First-principles data

Crystal  Space group  Case  Functional  Result  experiment
tetragonal LiYS2  I41/amd  -1.6% (001) biaxial strain  LDA  volume 19 A^3/atom  -
cubic VRh3  Pm-3m  under uniaxial strain of -2.4% in the [001] direction  LDA  volume 13 A^3/atom  unstrained VRh3 (Pm-3m): volume 13.66 Å³/atom (diffraction)
orthorhombic LaAu2Pt3  Cmmm  -  r2SCAN+SOC  ΔEf -0.7 eV atom⁻¹  -
Ti4IrAg  P4/mmm  at 4 GPa  PBEsol+SOC  near-Fermi-level density of states (DOS, window half-width ≈ 0.2 eV) 0.536 states/eV per atom  -
Ti2AlC MAX phase  P63/mmc  -  PBEsol  ΔEf -0.8 eV atom⁻¹  -
B2 CoGa  Pm-3m  +1% biaxial strain in the (111) plane  r²SCAN  lowest optical-branch frequency at the BZ center (negative for an imaginary mode) 230.8 cm-1  -
orthorhombic ScHf3Ti2  Amm2  -  PET-OMAD-S (machine-learned potential)  bulk elastic modulus 87 GPa  -
YTeF  P63mc  -  PET-MAD-S 1.6 (machine-learned potential)  ΔEf -2.8 eV atom⁻¹  -